C15 CaPd2 (space group Fd-3m), at 12 GPa by r²SCAN (remark: without LO-TO splitting) → highest optical phonon frequency at Γ 307 cm-1
tetragonal TaZrCu (space group I4mm) by GGA-PBEsol → density of states within about 0.2 eV of the Fermi energy 0.926 states/eV per atom, VRH shear modulus G 33.57 GPa, Young's modulus E in the Hill approximation 93.68 GPa, single-crystal elastic constant C11 177.7 GPa, single-crystal elastic constant C12 128.5 GPa, single-crystal elastic constant C13 126.2 GPa
rhombohedral Ti6NbN7 (space group R-3m) by GGA-PBE → lowest zone-center optical phonon frequency (negative if imaginary) 100.2 cm-1
monoclinic ScCu2InO4 (space group C2/m), under uniaxial strain of +1% in the [001] direction by GGA-PBEsol → lattice parameter a 11.56 Å, b-axis length 3.249 Å, lattice parameter c 5.727 Å, ρ_calc 5.493 g/cc, mean distance to the closest neighbouring atom 1.901 Å, maximum first-shell bond length around copper 1.824 Å
orthorhombic HfZr2SiO8 (space group C222) by MACE-MPA-0 (machine-learned potential) → VRH shear modulus G 50.27 GPa, Young's modulus E in the Hill approximation 137.8 GPa, ν (Hill average) 0.370, longitudinal sound velocity vl (polycrystalline) 6.676 km s⁻¹, polycrystalline shear wave velocity 3.032 km s⁻¹, Debye temperature (elastic) 431.9 K
trigonal MgCdZn2S4 (space group P3m1), under uniaxial strain of +0.75% in the [11-20] direction by PBE+D3(BJ)+U → harmonic mean of the directional hole effective masses 0.611 m_0, strain energy per atom 0.230 meV per atom, uniaxial tensile stress (negative in compression) 0.488 GPa
monoclinic InAl2As2Sb (space group Cm) by MACE-MPA-0+D3(BJ) (machine-learned potential) → formation energy -0.23 eV/atom
LaHg2 (space group P6/mmm), -3% biaxial strain in the (0001) plane, other dimensions held by GGA-PBEsol → density of states within about 0.2 eV of the Fermi energy 0.688 states/eV per atom, ⟨vF⟩ 5.575 10⁵ m/s, strain energy per atom 30.23 meV per atom, mean in-plane stress (negative in compression) -7.090 GPa
hexagonal Si3P4 (space group P63/m) by PET-OMat-S (machine-learned potential) → volume per atom 21.8 Å³/atom
rhombohedral Ba2Zr2V3O12 (space group R-3) by vdW-DF-cx → magnetic moment per atom 0.16 μ_B/atom
tetragonal Cu8O3S (space group P-42m) by MACE-MPA-0 (machine-learned potential) → volume per atom 14.6 Å³/atom
cubic Cs2CdPbF6 (space group Fm-3m) by GGA-PBEsol → volume per atom 19.9 Å³/atom
cubic TlCl (thallium monochloride) (space group Pm-3m) by GGA-PBEsol → volume per atom 26.7 Å³/atom; vs measured: volume 29.68 Å³/atom (diffraction)
orthorhombic Ir2Co3 (space group Immm), (001) plane strained biaxially by -0.75% by r²SCAN → magnetic moment per atom 1.23 μ_B/atom
triclinic MgH4As2O8 (space group P-1) by GGA-PBE → electron effective mass m* 0.55 m_0
tetragonal Sc3Y2N5 (space group I4/mmm) by GGA-PBE → volume per atom 12.9 Å³/atom
cubic sodium tetrathioantimonate, [001], [110] shear strain component = +2.25% by HSE06@PBE → theoretical minimum direct band gap 2.976 eV
hexagonal Ta4WN5 (space group P-6m2) by GGA-PBE (remark: doubtful: it includes the strain energy of another functional's geometry) → formation energy -0.93 eV/atom
TlCaLaMoO6 (space group F-43m) by PET-OMat-S (machine-learned potential) (remark: without LO-TO splitting) → highest optical phonon frequency at Γ 794 cm-1
monoclinic Ba3Pb3V4S16 (space group C2/m) by HSE → theoretical minimum direct band gap 1.867 eV
KMgScN2 (space group P-4m2) by r²SCAN → harmonic mean of the directional hole effective masses 1.696 m_0, VRH shear modulus G 23.57 GPa, Young's modulus E in the Hill approximation 61.22 GPa, single-crystal elastic constant C11 133.9 GPa, single-crystal elastic constant C12 58.23 GPa
orthorhombic LaCoO3 (lanthanum cobaltate) (space group Imma), ferromagnetic order by GGA-PBE → total density of states (TDOS) at EF 0.799 states/eV per atom, spin polarisation of the electronic states near the Fermi level -72.82 %, maximum spin magnetic moment on a single atom 1.167 μ_B
rocksalt strontium monoxide (space group Fm-3m) by GGA-PBEsol → low-frequency dielectric constant 19.2; vs measured: static permittivity 13.1 (rocksalt)
rhombohedral MgSc (space group R-3m) by r²SCAN (remark: doubtful: it includes the strain energy of another functional's geometry) → formation energy 0.02 eV/atom
tetragonal BaSrW2O8 (space group I-4) by LAK → theoretical minimum direct band gap 4.977 eV
trigonal Si8C7Ge (space group P3m1), at 1 GPa by rev-vdW-DF2 → density of states within about 0.4 eV of the Fermi energy 0.108 states/eV per atom
trigonal InGaP2 (space group P3m1) by GW (G0W0@PBE) → theoretical minimum direct band gap 1.393 eV; vs measured: InGaP2 (alloy, F-43m): band gap 1.9 eV (295 K)
orthorhombic Fe3NiB2 (space group Fmm2), [100], [010] shear strain component = +1.2% by GGA-PBEsol → density of states within about 0.2 eV of the Fermi energy 0.748 states/eV per atom, spin polarisation of the electronic states near the Fermi level -17.62 %, maximum spin magnetic moment on a single atom 1.973 μ_B, strain energy per atom 0.543 meV per atom, shear stress component 1.674 GPa
M'-type yttrium orthotantalate, (100) biaxial strain, ε∥ = +1%, ε⊥ = 0 by GGA-PBEsol → mean distance to the closest neighbouring atom 1.984 Å, distance from tantalum to the closest atom in its first coordination shell 1.879 Å, maximum first-shell bond length around tantalum 2.197 Å
orthorhombic Mg2SnSiN4 (space group Ama2) by LDA → formation energy -0.95 eV/atom
wurtzite GaAs (space group P63mc), +3% biaxial strain in the (0001) plane by PBEsol+D3 → volume per atom 23.7 Å³/atom; vs measured: unstrained GaAs (F-43m): volume 22.59 Å³/atom (diffraction)
rhombohedral GeTi3O8 (space group R3m) by GFN1-xTB (tight binding) → volume per atom 21.0 Å³/atom